DFT results

cubic lithium orthoplumbate in P-43m by HSE06 → V/N 10.6 Å3/atom [expt.: Li4PbO4 (Cmcm): volume = 10.99 Å³/atom (diffraction)]
N2S3Cl2 in P21 by r2SCAN+D4 → V/N 21.3 Å3/atom
monoclinic SrCa3B16O28 in Pm by r2SCAN → V/N 8.2 Å3/atom
triclinic Li2V(PO4)F2 in P1 by r2SCAN+U → V/N 9.7 Å3/atom
orthorhombic Mg2Al2Te2S3 in Imm2 by r2SCAN+rVV10 → V/N 26.0 Å3/atom
NdNbO4 in Cmc21 by r2SCAN+rVV10 → V/N 13.2 Å3/atom [expt.: NdNbO4 (C2/c): volume = 13.14 Å³/atom (diffraction)]
monoclinic LiMnSi2O6 in C2/c by r2SCAN+U+rVV10 → V/N 10.4 Å3/atom
monoclinic lithium molybdenum chloride (Li3MoCl6) in Cm by r2SCAN → V/N 20.5 Å3/atom
monoclinic lead tungsten oxide (Pb2WO5) in Cc by r2SCAN → V/N 15.2 Å3/atom
HfAu2 in I4/mmm, no spin by r2SCAN → V/N 18.4 Å3/atom
orthorhombic potassium copper vanadium selenide (KCu2VSe4) in Ama2 by PBE → V/N 25.7 Å3/atom [expt.: volume = 24.37 Å³/atom (293 K, diffraction)]
SmScO3 in Pnma by PBE → V/N 12.9 Å3/atom [expt.: volume = 12.70 Å³/atom (diffraction)]
rhombohedral manganese(IV) oxide in R-3m by PBE → V/N 12.9 Å3/atom [expt.: MnO2 (P42/mnm): volume = 9.25 Å³/atom (diffraction)]
HgMoF6 in R-3 by r2SCAN+U → V/N 15.0 Å3/atom
monoclinic K2InH2(BH4) in P21/m by r2SCAN → V/N 17.4 Å3/atom
cubic TmLuPtAu intermetallic in F-43m by PBE → V/N 21.2 Å3/atom